Simulation summary

With HSEsol, we obtain for LaLuO3 (Pnma) a computed smallest direct gap of 6.378 eV. Experimentally, it has an optical gap of 5.6 eV (at an unstated temperature, on a single crystal).

With r²SCAN+rVV10, we obtain for Mg$_3$Ga$_2$O$_6$ (R3m) ((0001) plane strained biaxially by -1.6%) a computed smallest direct gap of 3.507 eV.